Calculated properties

Q: What does r²SCAN give for In9MgSc2 (P4/mmm)?
A: The abs. cross section per particle volume (small sphere in water, 400–700 nm) is 11 μm²/μm³ and the abs. cross section per particle volume (small sphere in water, 700–1350 nm) is 2.4 μm²/μm³.

Q: What does r2SCAN+rVV10 give for C7H12Ag3N3O6S (P-1)?
A: The E_hull is 186 meV/atom, the cohesive energy (E_coh) is 4.40 eV per atom and the calculated density is 3.13 g/cm3.

Task: estimate the r²SCAN result for Pt3NiMg4 (I4/mmm).
Answer: formation energy -0.70 eV per atom

Task: estimate the r²SCAN result for fluorite-type CuAl2 (Fm-3m).
Answer: K0 108 GPa
In the lab, CuAl2 (I4/mcm) shows a bulk modulus of 113.4 GPa (4.2 K, ultrasonic pulse-echo).

Task: estimate the r2SCAN+rVV10 result for C2H4Cl2 (Pnma).
Answer: electron density-of-states effective mass 3.3 m_e, effective DOS Nc (T = 300 K) 1.5e+20 per cm³, energy separation between the two lowest conduction bands 0.07 eV, effective hole mass 4.2 m_e, hole density-of-states effective mass 5.6 m_e and valence band effective density of states Nv at 300 K 3.3e+20 per cm³

Task: estimate the r²SCAN result for SrIrGa5 (P4/mmm).
Answer: DOS at the Fermi level (SOC included) 0.29 per eV per atom

Task: estimate the r²SCAN result for CoWSi (Pnma).
Answer: shear modulus 134 GPa, Young modulus 346 GPa, Poisson coefficient 0.29, calculated density 12.1 g/cm3, bulk modulus B 274 GPa and elastic anisotropy index Aᵁ 0.42

Q: What does HSE06 give for VK3O3Se (P21/m)?
A: The calculated direct gap Eg^dir is 3.98 eV and the calculated band gap with SOC is 3.92 eV.